Computed values

In5GaTe8 in I-4 | r2SCAN | lattice constant a 10.17 Å | lattice constant c 9.007 Å | density 5.936 g/cm³ | mean distance to the nearest neighbour 2.818 Å | shortest distance from In to its first shell of neighbours 2.838 Å | longest distance from In to its first shell of neighbours 3.245 Å
AgCuIn<sub>2</sub>S<sub>4</sub> in I-42m | HSE06 | lattice constant a 5.664 Å | lattice constant c 11.44 Å | density 4.792 g/cm³ | mean distance to the nearest neighbour 2.399 Å | shortest distance from In to its first shell of neighbours 2.482 Å | longest distance from In to its first shell of neighbours 2.482 Å
HP1-SiS<sub>2</sub>, under uniaxial strain of -2.4% in the [001] direction | HSE06+D3 | lattice constant a 6.281 Å | lattice constant b 8.047 Å | lattice constant c 5.724 Å | density 2.157 g/cm³ | mean distance to the nearest neighbour 2.121 Å | shortest distance from Si to its first shell of neighbours 2.118 Å [experiment: unstrained SiS2 (orthorhombic, Ibam): density 2.04 g/cm³]
AgHSe in Cc | PBEsol (remark: doubtful) | lattice constant a 5.480 Å | mean distance from the Ag site to its 12 nearest neighbours 2.975 Å
CdHg<sub>3</sub>Te<sub>4</sub> in Pmn2<sub>1</sub>, -2.25% equibiaxial strain in (001) | r2SCAN | lattice constant a 9.078 Å | lattice constant b 7.852 Å | lattice constant c 7.755 Å | density 7.357 g/cm³ | mean distance to the nearest neighbour 2.817 Å | shortest distance from Te to its first shell of neighbours 2.812 Å
rutile VO<sub>2</sub> in P4<sub>2</sub>/mnm, under uniaxial strain of +2.4% in the [110] direction | r2SCAN | lattice constant a 4.601 Å | lattice constant c 2.817 Å | density 4.620 g/cm³ | mean distance to the nearest neighbour 1.914 Å | shortest distance from O to its first shell of neighbours 1.906 Å | longest distance from O to its first shell of neighbours 1.984 Å [experiment: unstrained VO2 (C4 (rutile type), P42/mnm): density 4.65 g/cm³; unstrained VO2 (C4 (rutile) type, P42/mnm): a = 4.55 Å]
CuMnO<sub>2</sub> in P-1 | r2SCAN | lattice constant a 2.878 Å | lattice constant b 3.130 Å | lattice constant c 5.886 Å | density 5.446 g/cm³ | mean distance to the nearest neighbour 1.855 Å | shortest distance from Mn to its first shell of neighbours 1.924 Å [experiment: a = 2.88 Å (2 K, neutron powder diffraction, on the paper's own axes); CuMnO2 (crednerite, C2/m): density 5.49 g/cm³ (calculated from cell)]
Sc<sub>4</sub>SSe<sub>5</sub> in C2/m, under uniaxial strain of +0.8% in the [100] direction | r2SCAN | lattice constant a 16.77 Å | lattice constant b 3.817 Å | lattice constant c 7.727 Å | density 4.205 g/cm³ | mean distance to the nearest neighbour 2.637 Å | shortest distance from Sc to its first shell of neighbours 2.576 Å
FeCo5Al4 in P4/mmm, at 5 GPa | PBEsol | lattice constant a 2.799 Å | lattice constant c 13.99 Å | density 6.947 g/cm³ | mean distance to the nearest neighbour 2.416 Å | shortest distance from Al to its first shell of neighbours 2.425 Å | longest distance from Al to its first shell of neighbours 2.445 Å
V<sub>2</sub>SSe<sub>3</sub> in Pmn2<sub>1</sub> | r2SCAN+rVV10 | lattice constant a 3.337 Å | lattice constant b 5.915 Å | lattice constant c 12.22 Å | density 5.107 g/cm³ | mean distance to the nearest neighbour 2.403 Å | shortest distance from Se to its first shell of neighbours 2.453 Å
MnB in I4<sub>1</sub>/amd | r2SCAN | lattice constant a 2.961 Å | lattice constant c 15.31 Å | density 6.505 g/cm³ | mean distance to the nearest neighbour 1.993 Å [experiment: MnB (Pnma): density 6.2 g/cm³ (288 K)]
C<sub>6</sub>FI<sub>2</sub>N<sub>3</sub>O<sub>6</sub> in C2, 1 GPa | HSE06+D3 | lattice constant a 10.50 Å | lattice constant b 8.558 Å | lattice constant c 6.253 Å | density 2.892 g/cm³ | mean distance to the nearest neighbour 1.371 Å | shortest distance from C to its first shell of neighbours 1.310 Å